crystal	symmetry	experimental value	method	result
Ta5Ru	C2/m	-	r²SCAN	energy of formation -0.22 eV per atom
SrIr2B2 (strontium iridium boride)	Fddd	volume 15.19 Å³/atom (diffraction)	GGA-PBEsol	volume 15.1 Å³ per atom
KGdS2 (potassium gadolinium sulfide)	R-3m	-	mBEEF	net moment 1.75 μB per atom
Cs-Pd-Bi compound Cs2PdBi2	Cmcm	-	SG4	energy of formation -0.35 eV per atom